Computed values

GW (G0W0 from LDA) gives SrHCl (space group P4/nmm) a computed band gap of 6.04 eV. LDA gives Hf2ZrS6 (space group C2/m) ((001) plane strained biaxially by +1%, remaining dimensions unchanged) (remark: doubtful) an average electron effective mass of 0.59 m_0. AM05 predicts that Rb3CrBr6 (space group I4/mmm) (at 2 gigapascals) has a V/N of 36.0 Å^3/atom. rVV10 predicts that GeGa3SbSe7 (space group P3m1) has a D(E) averaged from about 0.4 eV below to about 0.4 eV above EF of 0.205 states/eV per atom. In the lab, Cr (Im-3m) shows a volume of 11.99 Å³/atom (diffraction). r²SCAN predicts that Cr (space group Im-3m) (remark: doubtful) has a V/N of 11.2 Å^3/atom. As measured, unstrained Ge (Fd-3m) has a volume of 22.64 Å³/atom (298 K, diffraction). LDA predicts that hexagonal-diamond Ge (biaxial ε∥ = -1.2%, (0001) plane) has a V/N of 21.4 Å^3/atom. GGA-PBEsol predicts that SnSi2GeO8 (space group C2) (+3.6% [010] uniaxial strain, lateral dimensions fixed) has an average nearest-neighbor distance ⟨dNN⟩ of 1.666 Å, a min. O–1NN distance of 1.629 Å and a longest O–neighbour distance in the first coordination sphere of 1.745 Å. Experiment gives Cu (Fm-3m) a volume of 11.83 Å³/atom (diffraction). rev-vdW-DF2 predicts that face-centered cubic Cu has a V/N of 11.9 Å^3/atom.